Simulation summary

r2SCAN predicts that Sr$_2$Y$_2$CP$_2$ (space group Pnma) has an atomic volume of 25.6 Å3/atom.
r2SCAN gives Ho$_4$Os$_7$Si$_6$ (space group Im-3m) an atomic volume of 16.2 Å3/atom.
HSE06 predicts that Mo$_5$Si$_6$O$_{27}$ (space group P-1) has a calculated band-gap energy of 2.81 eV.
r2SCAN gives SmHoMn$_2$Fe$_2$Ge$_2$C$_2$ (space group Cm) (remark: 4f moments left out) a largest site-resolved magnetic moment of 2.52 μB, a magnetization of 0.00 T and a magnitude of the spin polarization at the Fermi level of 0.00 %.
r2SCAN predicts that CaF$_2$ (space group Fm-3m) has a density of 3.22 g/cm3, a decomposition energy (negative if stable) of -1359 meV/atom and an atomisation energy per atom of 5.53 eV/atom. In experiments on it, the density is 3.18 g/cm³ (cubic, 293 K) and the cohesive energy is 1548 kJ/mol.
r2SCAN predicts that Ba$_5$Mo$_3$Tc$_2$O$_{15}$ (space group R-3m) has a formation energy per atom of -2.56 eV/atom.
r2SCAN+rVV10 gives the (001) BaAgCuSiSe$_4$ surface (space group I-4) an E$_{surf}$ of 0.45 J m-2.
r2SCAN gives AlGe$_3$MoN$_5$ (space group P-1) a formation energy per atom of -0.23 eV/atom.
revTPSS gives MoMn$_2$B$_4$ (space group Immm) a magnetic moment of 0.50 Bohr magnetons per atom.
r2SCAN gives MoGa$_2$Si (space group C2/c) a density of 6.09 g/cm3, a decomposition energy (negative if stable) of 113 meV/atom, an atomisation energy per atom of 4.17 eV/atom and a D(E$_F$) of 0.20 per eV per atom.
r2SCAN predicts that TiNbSn$_2$ (space group P2/m) has a formation energy per atom of -0.20 eV/atom.
r2SCAN gives the (20-1) Li$_3$YCo$_2$Zr$_2$N$_6$ surface (space group Cm) (remark: may be polar) an E$_{surf}$ of 0.87 J m-2.
PBEsol+DMFT at 600 K with a fixed double counting, paramagnetic gives TcMn$_4$Os$_5$ (space group P4/mmm) (double counting: fixed, kelvin: 600) an energy gap from paramagnetic DMFT of 0.0 eV, a DMFT mass enhancement 1/Z of 1.92, a DMFT Sommerfeld coefficient per mole of formula units of 62.5 mJ/(mol K²), a maximum persistent local magnetic moment along one axis in the paramagnetic state (DMFT) of 1.08 μB and a largest single-axis instantaneous local moment from dynamical mean-field theory of 2.29 μB.
r2SCAN predicts that δ-NbN has a formation energy per atom of -1.11 eV/atom. Experiment gives NbN (phase not stated) a formation enthalpy of -246.86 kJ/mol (298 K).
r2SCAN predicts that the (111) Fr$_3$ScF$_6$ surface (space group Fm-3m) (remark: may be polar) has an E$_{surf}$ of 0.52 J m-2.
r2SCAN predicts that Sr2Bi2NiMnGe2O12 (space group Cc) has a stabilization energy of the best altermagnetic state over the best non-altermagnetic state of -5.0 meV per magnetic atom.
r2SCAN+U+rVV10 predicts that Sn (space group P6/mmm) has an atomic volume of 27.0 Å3/atom. When Sn (I41/amd) is measured, the volume is 27.05 Å³/atom (diffraction).
PBEsol gives Cr$_2$FeP$_3$ (space group Pnma) a formation energy per atom of -0.67 eV/atom.
r2SCAN+rVV10 predicts that CuTaF$_8$ (space group P-1) has a magnetic moment of 0.00 Bohr magnetons per atom.
a test of r2SCAN's magnetic order (no splitting calculated) predicts that MoBO3 (space group R-3c) (remark: not an altermagnet) has an average altermagnetic spin splitting (HSE06) of 0.000 eV.
r2SCAN gives HfNb2Fe6Sn3 (space group Immm) a formation energy per atom of -0.05 eV/atom.
r2SCAN gives CaAuOF (space group R3m) a shear modulus of 16 GPa and an E of 45 GPa.
HSE06 predicts that BaCa4Te5 (space group I4/mmm) has a calculated minimum direct band gap of 2.13 eV and a calculated band-gap energy (incl. SOC) of 1.82 eV.
r2SCAN+U predicts that CuCo$_3$O$_4$ (space group P4$_2$/mmc) has a formation energy per atom of -1.11 eV/atom.